formula	space group	system	functional	computed energy band gap [eV]	lab value
In₂CuAgS₄(100) surface	I4̄2m	8.5 Å thick	GGA-PBEsol	0.48	-
PtCuSb(001) surface	Cmce	6.4 Å thick	DFT-LDA	0.00	-
YAl3O6	C2/c	(100) surface, 9.6 Å film	HSE12s	4.24	-
ordered GeS₀.₅Se₀.₅	Pmc2₁	2D sheet, 1 monolayer	HSE06@PBE	1.77	bulk GeS0.5Se0.5 (alloy, Pnma): band gap = 1.28 eV (optical absorption)
MoSi2-type PdTi₂(101) surface	I4/mmm	8.8 Å thick	HSE06 hybrid DFT	0.00	-
copper germanium telluride	Imm2	-	HSE06 hybrid DFT	0.00	-
Ag₅Pd(100) surface	Cmmm	4.0 Å thick	vdW-DF2	0.00	-
In₅N₄P(112̄0) surface	R3m	7.2 Å thick	HSE12	1.16	-
Zn₃Ti₂Hf(110) surface	P4/mmm	8.9 Å thick	GGA-PBEsol	0.00	-
Li2SOH2	Pmn21	-	HSE06 hybrid DFT	4.57	-
AuSb	R-3m	(11-20) surface, 8.2 Å film	HSE06 hybrid DFT	0.00	-
ordered CdS₀.₈Se₀.₂(112̄0) surface	R3̄m	5.8 Å thick	r2SCAN+D4	0.00	-